Calculated properties

According to r2SCANh, phosphorus on the oxygen site (P_O) (site 4 of 4) in CaCuW₂O₈ (space group P1̄) (substitution level 1/32) (remark: doubtful) has a calculated largest spacing between adjacent energy levels near the Fermi level of 1.435 eV. At the HSE06 level, carbon on the silicon site (C_Si) (next to 3 Ge and 1 Si) in Ge₂Si (space group P3̄m1) (substitution level 1/12) shows a calculated largest spacing between adjacent energy levels near the Fermi level of 0.527 eV and a calculated energy gap between occupied and unoccupied states of 0.527 eV. At the OFR2 level, gallium on the silicon site (Ga_Si) in Cu₂ZnSiS₂Se₂ (space group Fmm2) (substitution level 1/4) shows a calculated largest spacing between adjacent energy levels near the Fermi level of 0.887 eV and a calculated energy gap between occupied and unoccupied states of 0.000 eV. At the HSE06 level, AgInTe2 (space group P-4m2) shows a calculated largest spacing between adjacent energy levels near the Fermi level of 0.752 eV and a calculated energy gap between occupied and unoccupied states of 0.752 eV. In experiments on AgInTe2 (chalcopyrite, I-42d), the band gap is 0.97 eV (300 K). At the rev-vdW-DF2 level, Sb₄SSe₃Te₂ (space group Cm) shows a calculated largest spacing between adjacent energy levels near the Fermi level of 0.265 eV and a calculated energy gap between occupied and unoccupied states of 0.265 eV. According to HSE06, a neutral missing selenium atom (V_Se) (site 4 of 4) in NaCr₅Se₈ (space group C2/m) (28-atom host supercell) has a calculated largest spacing between adjacent energy levels near the Fermi level of 0.473 eV, a calculated energy gap between occupied and unoccupied states of 0.473 eV, a total magnetization of the cell of 32 Bohr magnetons and a max. atomic spin moment ms of 3.619 Bohr magnetons. At the TPSSh level, tin on the silicon site (Sn_Si) (site 3 of 6) in GeSi₃ (space group P3m1) (substitution level 1/24) shows a calculated largest spacing between adjacent energy levels near the Fermi level of 0.831 eV and a calculated energy gap between occupied and unoccupied states of 0.831 eV. According to HISS, Sb substituting for Si in orthorhombic Ba2SiO4 (space group Pnma) (1 in 4) (remark: doubtful) has a calculated largest spacing between adjacent energy levels near the Fermi level of 2.333 eV. According to HSE06, CaVF₄ (space group I4₁md) has a calculated largest spacing between adjacent energy levels near the Fermi level of 3.421 eV, a calculated energy gap between occupied and unoccupied states of 3.421 eV and a max. atomic spin moment ms of 2.450 Bohr magnetons. At the HSE06 level, CdGa5Al5O16 (space group Cm) shows a calculated largest spacing between adjacent energy levels near the Fermi level of 4.344 eV and a calculated energy gap between occupied and unoccupied states of 4.344 eV. At the GW (G0W0@PBEsol) level, germanium on the tin site (Ge_Sn) in Sr₂SnO₄ (space group Pbam) (substitution level 1/4) shows a calculated largest spacing between adjacent energy levels near the Fermi level of 3.917 eV and a calculated energy gap between occupied and unoccupied states of 3.917 eV. Measurements on undoped Sr2SnO4 (Cmce) find an optical gap of 4.6 eV (roughly, at an unstated temperature, by optical absorption). According to r²SCAN, Pd substituting for Ge in α-PbO2-type GeO2 (space group Pbcn) (1 in 8) has a calculated largest spacing between adjacent energy levels near the Fermi level of 2.003 eV and a calculated energy gap between occupied and unoccupied states of 2.003 eV. Experimentally, undoped GeO2 (rutile, P42/mnm) has a band gap of 4.68 eV (10 K, optical absorption).